Calculated properties

ordered Ba₀.₅Sr₀.₅Al₄ in C2/m | r2SCAN | calculated energy gap 0.0 eV
ordered GaTe₀.₅S₀.₅, two-dimensional structure | r2SCAN (remark: doubtful) | VBM depth below vacuum 5.6 eV
ordered Cd₀.₅Hg₀.₅Te in P-4m2 | r2SCAN | enthalpy of mixing ΔH_mix from the F-43m end members CdTe and HgTe 5.087 meV per atom
zinc-blende aluminium phosphide in F-43m | r2SCAN | calculated energy gap 1.9 eV [observed: band gap = 2.4 eV (300 K)]
Mg3Zn5O8 in Cm, Ga substituting for Zn (site 2 of 4), 1 in 10 | LDA (remark: doubtful: it includes the strain energy of another functional's geometry) | energy of substitution 0.2 eV
Al₃In₂CuO₈ in P1, In-site Ga (site 2 of 2), 1 in 4 | RPBE (remark: doubtful) | DOS near EF (about ±0.4 eV) 0.034 states/eV per atom
MgGeO3 in C2/m, (001) surface, 6.2 Å film | PBEsol | VBM depth below vacuum 7.0 eV
Bi₂In₂Ni₃ in C2/m, (001) surface, 10.2 Å film | PET-OMat-S (machine-learned potential) | surface energy σ 0.7 J/m²
TiSiO₄ (titanium orthosilicate) in Cmmm | LDA | reciprocal of the direction-averaged inverse hole effective mass 1.741 mₑ | VRH shear modulus G 155.1 GPa | modulus of elasticity (Hill average) 391.8 GPa
Sn₂CuAu in P-3m1 | PET-MAD-S 1.6 (machine-learned potential) | VRH shear modulus G 27.68 GPa | modulus of elasticity (Hill average) 74.69 GPa | elastic tensor component C11 111.2 GPa | elastic tensor component C12 71.55 GPa | elastic tensor component C13 56.21 GPa | elastic tensor component C33 154.4 GPa
Ti2SiGe in C2/m | r²SCAN+rVV10 | DOS near EF (about ±0.2 eV) 0.513 states/eV per atom
w-boron nitride, (10-10) surface, 11.0 Å film | r2SCAN | surface energy σ 2.2 J/m²
AlGa₂As₃ in Imm2, neutral Ga self-interstitial, 30-atom cell, from the pure elements | PET-OMAD-S (machine-learned potential) | defect formation enthalpy ΔHf 2.1 eV
ordered Zr₀.₅Ti₀.₅O₂ in Pmc2₁, (110) surface, 10.7 Å film | PBE | electron affinity 4.2 eV
Pd₂Co₃, (001) slab, about 8 Å thick ({210} on the underlying cubic axes) | PBEsol | DOS near EF (about ±0.2 eV) 1.179 states/eV per atom | DOS spin polarization near EF -73.25 % | largest atomic spin magnetic moment 1.943 μ_B
Al₃NiPt in P3m1, (11-20) surface, 8.3 Å film | PBE | electron work function 4.7 eV
Pb3SSeTe in P3m1, (11-20) surface, 8.6 Å film | HSE06@PBE | calculated energy gap 1.5 eV
monoclinic GaInO₃, Ga-site Ge, 1 in 6 | MACE-MPA-0 (machine-learned potential) | energy of substitution 0.9 eV
MgCdI4 in C2/m, sheet, 4 layers | PBE+D3(BJ) | calculated energy gap 2.3 eV
β-MnO2 in P42/mnm | HSE06 | largest atomic spin magnetic moment 2.514 μ_B [observed: ordered moment = 2.34 μB (for Mn)]
demicheleite-(Cl) (bismuth sulfide chloride) in Pnma, neutral Cl monovacancy, 24-atom cell | PBE+D3(BJ) | average outward displacement of the defect's nearest neighbors -0.062 Å | largest displacement magnitude among host-lattice atoms 0.096 Å
LuTaO4 in P2/c, (001) surface, 5.2 Å film | PBE | VBM depth below vacuum 6.8 eV
rock-salt LuBi in Fm-3m, (001) surface, 6.2 Å film | LDA (remark: doubtful) | electron work function 4.5 eV
ReMo₃S₈ in Cm, two-dimensional structure, 1 layer | PBE+D3(BJ) | electron work function 4.4 eV
Ba2SrHfTi2O9 in P3m1 | SevenNet-l3i5 (machine-learned potential) | E_f -3.2 eV atom⁻¹
epsilon-gallium(II) selenide, two-dimensional structure, 4 layers | PBE+D3 | calculated smallest direct gap 1.075 eV [observed: bulk GaSe (P-6m2): smallest direct gap = 2.13 eV (10 K, quoted from Cingolani 1988)]
ScGe₂SbTe₅ in P3m1, Te-site Se (next to 3 Sb), 1 in 20 | HSE06 | calculated largest eigenvalue gap in the neighborhood of the Fermi level 0.652 eV | calculated highest occupied to lowest unoccupied eigenvalue gap 0.652 eV
MoW₂NbS₈ in P-6m2 | PBE+D3(BJ) (remark: doubtful) | DOS near EF (about ±0.4 eV) 0.188 states/eV per atom
Sb4S3Te3 in Cm, sheet, 1 layer | PBE+D3(BJ) (remark: doubtful) | electron affinity 4.9 eV
Al₅YN₆ in C2/m | PBE | conduction-band effective mass 0.39 mₑ
TaSnS4 in P2/m | r²SCAN+D3(BJ) | volume per atom 22 Å³ per atom
Cd2SSe in R3m, (11-20) surface, 4.2 Å film | PBE+D3(BJ) | calculated energy gap 2.2 eV